Cu1 Ge2 Ni1 Th1 (P4/nmm, #129) by r²SCAN → net magnetic moment μ 0.0 μB per atom
Ca1 Pd6 Sn1 (P4/mmm, #123), C_i by r²SCAN → C binding energy (one added atom) 0.20 eV, relaxation volume Ω_rel of an interstitial carbon atom 4.9 Å3, Δμ_tot of the cell upon incorporation of a single C atom 0.00 Bohr magnetons
Ba1 Bi1 F1 Mg3 Sn1 (P4/nmm, #129) by r²SCAN → calculated band gap 0.8 eV
rock-salt ThP by r²SCAN → volume per atom 25 Å³/atom; vs measured: volume = 24.80 Å³/atom (diffraction)
Bi4 Cl7 O4 Tl1 (C2221, #20), (010) surface by HSE06, with the vacuum from r²SCAN → IP_HSE06 8.23 eV, HSE06 electron affinity 5.48 eV
BiInF8 (P6222) by r²SCAN+rVV10 → ρ_calc 4.76 g/cm3, energy relative to competing phases 51 meV per atom, crystal binding energy relative to isolated atoms 3.50 eV/atom
Cs1 F6 Pb2 Rb1 (Pmc21, #26) by r²SCAN → volume per atom 21 Å³/atom
Cl4 In1 Tl3 (Im-3m, #229) by r²SCAN+rVV10 → formation enthalpy -1.1 eV/atom
La3AlC (Pm-3m) by r²SCAN+rVV10 → volume per atom 28 Å³/atom
Bi2 Cl1 O4 Y1 (P4/mmm, #123), (001) surface by band alignment in G0W0 (on r²SCAN's bands) → quasiparticle ionisation energy (IE) from G_0W_0 7.90 eV, one-shot GW electron affinity at the most stable facet 5.06 eV
As4 Cs6 La1 O16 Sc1 (Pm, #6) by r²SCAN → ρ_calc 4.95 g/cm3, energy relative to competing phases 14 meV per atom, crystal binding energy relative to isolated atoms 4.63 eV/atom
Cl3 Ga1 Mg1 (R-3, #148) by HSE06 → calculated band gap 4.4 eV
B2 Ir3 Y1 (C2/m, #12), (20-1) surface by r²SCAN → WF 4.2 eV
Ag1 F5 Zn1 (P-1, #2), (110) surface by r²SCAN+rVV10 → ionisation potential from a semi-local functional 8.64 eV, EA (semi-local DFT) 7.81 eV
CuAlS2, doped with 10^18.5 cm⁻³ Zn, grown at 600 °C with anion share 1 and copper share 1 by our DFT code (r²SCAN) → decimal logarithm of the solubility in atoms per cubic centimetre 20.64, solute supersaturation Δμ -0.389 eV
YAcF6 (P-6) by an estimate of Ce³⁺'s light (PBEsol ΔSCF and a learned potential's force constants, scaled to measurement) → estimated Ce³⁺ 5d→4f emission energy 4.87 eV
F6 Na3 Rh1 (P21/c, #14) by HSE06 → calculated smallest direct gap 4.70 eV
RaYS2 (R-3m) by r²SCAN → net magnetic moment μ 0.0 μB per atom
NbSiSb (Pnma) by r²SCAN → net magnetic moment μ 0.0 μB per atom
HF + O=C(O)C(F)(F)C(F)(F)F (180 °C, 3000 Pa) by PySCF (B3LYP, small basis) (remark: the pressure is the additive's, beside 1,000 Pa of HF) → transition-state energy with the helper on nitride -0.46 eV, helper-mediated fraction of the overall rate on nitride 0.95, additive-assisted transition-state energy on oxide 0.11 eV, log₁₀(selectivity for nitride) 3.95
Au1 Pt2 (Fd-3m, #227) by GGA-PBE → ρ_calc 18.65 g/cm3, crystal binding energy relative to isolated atoms 4.51 eV/atom, N(EF) 0.51 per eV per atom
copper-doped ZnTe with a dopant concentration of 10^17.05 cm⁻³, grown at 720 °C and anion share 1 by VASP (PBEsol with hybrid band edges) → base-10 logarithm of the hole concentration per cm³ 17.01, acceptor binding energy 0.109 eV, decimal logarithm of the compensation charge density in cm⁻³ 13.59, solute supersaturation Δμ -0.779 eV
SrBeF4 (I41/amd) by r²SCAN → volume per atom 14 Å³/atom
Cs2 I6 Na1 Rh1 (Fm-3m, #225) by r²SCAN+rVV10 → net magnetic moment μ 0.0 μB per atom
Ni2 Pd4 Pt3 V1 (P2/m, #10) by r²SCAN → maximum on-site magnetic moment 0.99 Bohr magnetons, net magnetization 0.25 T, Fermi-level spin polarization magnitude 32 %, energy advantage of parallel spin alignment over the best alternative arrangement 5 meV per magnetic atom
Ca2LaSiN (P4/mmm) by r²SCAN+rVV10 → calculated band gap 0.0 eV
HfN-gated stack (high-k: 2.2 nm HfO2, IL: 0.5 nm SiO2) incorporating 2 C and 1 N (O plane) along with 3 C and 1 empty site(s) (second plane) by PBEsol rigid separation → work of separation per unit area 8.74 J/m2
Pb1 Se2 Tl2 (P-3m1, #164) by HSE06+D3 → ρ_calc 8.62 g/cm3, energy relative to competing phases 13 meV per atom
Hg impurity in 1000-nm-thick Ga16In20N36 with a doping density of 1 × 10¹⁸ cm⁻³ by HSE06 multiphonon and radiative capture in SRH statistics → log10 of the nonradiative SRH lifetime -8.87 s
SrMg3SnSbF (P4/nmm) by r²SCAN → formation enthalpy -1.3 eV/atom
LaPtSi2 (Cmcm) by r²SCAN → formation enthalpy -1.1 eV/atom
cation-initiated GaAs on silicon strained by +1.35% by HSE06 with PBE spin-orbit shift and PBE potential alignment (remark: positive if it keeps its carrier in the second material) → offset between the valence band maxima 0.209 eV, CBM offset 0.301 eV